First-principles data

According to GGA-PBE, MgGa2 (P63/mmc) has an average volume per atom of 19.3 Å^3/atom. Experimentally, it has a volume of 19.01 Å³/atom (diffraction).

At the GGA-PBE level, K2HgSn (Cmcm) shows an average volume per atom of 39.0 Å^3/atom.

According to r2SCAN+rVV10, LaHgCd (P63/mmc) (remark: the magnetic order is undecided) has a magnetic moment of 0.08 μ_B/atom.

At the r2SCAN+D4 level, Zn2Sc2(CN2)5 (C2/m) shows a magnetic moment of 0.00 μ_B/atom.

At the HSE level, alpha-CsHF2 (I4/mcm) shows a calculated lowest direct bandgap of 8.62 eV.

According to r²SCAN, Sc2RhAl3 (P63/mmc) has an average volume per atom of 17.1 Å^3/atom.

According to r²SCAN, BaRu2O6 (P63/mcm) has an average volume per atom of 14.9 Å^3/atom.

At the r²SCAN level, Li2BaCdBi2 (Amm2) shows a crystal density of 6.22 g cm⁻³, a formation energy with respect to competing phases of 15 meV atom⁻¹ and a crystal binding energy relative to isolated atoms of 2.49 eV atom⁻¹.

At the PBE0 level, Li2Mg(CO3)2 (R-3) shows a magnetic moment of 0.00 μ_B/atom.

At the r2SCAN+U+rVV10 level, CrOF2 (C2/c) shows a largest atomic magnetic moment of 1.84 Bohr magnetons, a spontaneous magnetization of 0.53 T, a magnitude of the spin polarization at the Fermi level of 100 % and a min(E_non-FM) − EFM of 5 meV per magnetic atom.

According to r²SCAN, CdMn2SnS4 (Cmmm) has an enthalpy of formation of -0.73 eV atom⁻¹.

According to r²SCAN, BaTc2Ge2 (I4/mmm) has a largest atomic magnetic moment of 1.21 Bohr magnetons, a spontaneous magnetization of 0.00 T, a magnitude of the spin polarization at the Fermi level of 0.0 % and a min(E_non-FM) − EFM of -14 meV per magnetic atom.

At the r²SCAN level, Si3KrO6 (R-3m) shows an average volume per atom of 15.4 Å^3/atom.

At the r2SCAN+U level, NiFeO2(OH)2 (Fdd2) (remark: the magnetic order is undecided) shows a largest atomic magnetic moment of 3.91 Bohr magnetons, a spontaneous magnetization of 0.18 T and a min(E_non-FM) − EFM of -34 meV per magnetic atom.

At the r²SCAN level, KNbF6 (P-31c) shows a crystal density of 2.70 g cm⁻³ and a crystal binding energy relative to isolated atoms of 4.96 eV atom⁻¹.

At the r2SCAN+D4 level, Bi5Se2S3I5 (Cm) shows a calculated lowest direct bandgap of 1.39 eV. As measured, BiS0.6Se0.4I (alloy, Pnma) has a smallest direct gap of 1.48 eV (film, doped, UV-vis-NIR diffuse reflectance).

According to GGA-PBE, LaHf2TaN5 (Cmcm) has an enthalpy of formation of -1.48 eV atom⁻¹.

At the HSE level, KNbS3 (Cmc21) shows an enthalpy of formation of -1.19 eV atom⁻¹.

At the r²SCAN level, Cd (P-3m1) shows an enthalpy of formation of 0.04 eV atom⁻¹. Experimentally, Cd (α) has a formation enthalpy of -0.14 kcal/mol (298 K, relative to γ-Cd).

According to r2SCAN+U, NiFeO(AsO4) (Imma) has an enthalpy of formation of -1.46 eV atom⁻¹.

According to r²SCAN, titanium disilicide (TiSi2) (I4/mmm) has a calculated energy band gap of 0.00 eV. Measurements on TiSi2 (ε) find a band gap of 0 eV (metallic, no gap).

According to r²SCAN, rhombohedral CsGeCl3 (R3m) has an average volume per atom of 32.4 Å^3/atom.

At the r²SCAN level, U3Ni2P2 (C2/m) shows a crystal density of 10.30 g cm⁻³, a formation energy with respect to competing phases of 172 meV atom⁻¹, a crystal binding energy relative to isolated atoms of 5.36 eV atom⁻¹ and an electronic DOS g(EF) of 1.27 per eV per atom.

According to PET-MAD, Ti3Ni3GaSi2 (P-62m) (temperature: 1200) has a mean CLTE, 300 K to 1200 K (MD, universal potential) of 11.3 ppm/K and a thermal expansion anisotropy (max − min over the cell axes) from 300 K to 1200 K in MD with a universal interatomic potential of 16.0 ppm/K.

According to constrained RPA (on PBEsol's bands without spin), VWO5 (P4/n) has a Hubbard parameter U of the frontier d bands in the constrained random-phase approximation of 2.5 eV, a U/W for the frontier d manifold in the constrained random-phase approximation of 2.21 and a ratio (cost of electron transfer between two ions)/(orbital broadening by hopping) of 2.34.

According to r2SCAN+rVV10, BaMg2Ge2 (I4/mmm) has an average volume per atom of 24.4 Å^3/atom. In experiments on it, the volume is 24.71 Å³/atom (diffraction).

According to r2SCAN+rVV10, Hf5Sn2Se12 (C2/m) has a calculated energy band gap of 0.84 eV.

At the r²SCAN level, CuNiF4 (P-421m) shows an average volume per atom of 11.1 Å^3/atom.

At the r²SCAN level, ZrMn6Ga2Ge4 (P6/mmm) shows a largest atomic magnetic moment of 2.48 Bohr magnetons, a spontaneous magnetization of 0.81 T, a magnitude of the spin polarization at the Fermi level of 26 % and a min(E_non-FM) − EFM of 21 meV per magnetic atom.

According to GGA-PBE, TiV8 (I4/mmm) has a crystal density of 6.06 g cm⁻³, a crystal binding energy relative to isolated atoms of 5.35 eV atom⁻¹ and an electronic DOS g(EF) of 1.81 per eV per atom.

At the HSE level, MnFe2S4 (Pc) shows a magnetic moment of 0.00 μ_B/atom.

At the r²SCAN level, Ti2NbMo2Sb4 (Cm) (no spin) shows an enthalpy of formation of -0.33 eV atom⁻¹.